{"compound": "hexagonal PdNiSrGe", "space_group": "P-6m2", "method": "DFT-r2SCAN", "average volume per atom [Å^3/atom]": 20.5}
{"compound": "orthorhombic LaTeO", "space_group": "Cmce", "system": "+0.5% isotropic strain within the (001) plane", "method": "DFT-PBEsol", "average volume per atom [Å^3/atom]": 23.0}
{"compound": "rhombohedral GaInPSb", "space_group": "R3m", "system": "-1.5% uniaxial deformation along [11-20]", "method": "SevenNet-l3i5+D3(BJ) (machine-learned potential)", "average volume per atom [Å^3/atom]": 26.9}
{"compound": "orthorhombic In4AuCuSr2", "space_group": "Amm2", "method": "WC", "average volume per atom [Å^3/atom]": 24.4}
{"compound": "Mo2Cr3C2", "space_group": "C2/m", "method": "DFT-HSE06", "average volume per atom [Å^3/atom]": 10.2}
{"compound": "SnF4", "space_group": "C2/c", "method": "DFT (LDA)", "average volume per atom [Å^3/atom]": 10.8, "lab value": "SnF4 (I4/mmm): volume = 13.01 Å³/atom (diffraction)"}
{"compound": "tetragonal Tl4Se5Te", "space_group": "I4/m", "system": "under 2 GPa", "method": "DFT-PBEsol", "average volume per atom [Å^3/atom]": 25.7}
{"compound": "orthorhombic NbO2 (niobium(IV) oxide)", "space_group": "Fmm2", "method": "HSE06+D3(BJ)", "average volume per atom [Å^3/atom]": 12.0, "lab value": "NbO2 (I41/a): volume = 11.68 Å³/atom (diffraction)"}
{"compound": "HfNi2Ru4Zn", "space_group": "Amm2", "method": "DFT-PBEsol", "average volume per atom [Å^3/atom]": 13.5}
{"compound": "cubic Y3Fe5O12 (yttrium iron garnet)", "space_group": "Ia-3d", "method": "DFT-PBEsol", "remark": "doubtful", "average volume per atom [Å^3/atom]": 11.2, "lab value": "volume = 11.79 Å³/atom (diffraction)"}
{"compound": "trigonal V2Hf2SSe7", "space_group": "P3m1", "method": "r2SCAN+D3(BJ)", "average volume per atom [Å^3/atom]": 22.4}
{"compound": "MgRhNiIn", "space_group": "F-43m", "method": "DFT (LDA)", "average volume per atom [Å^3/atom]": 14.3}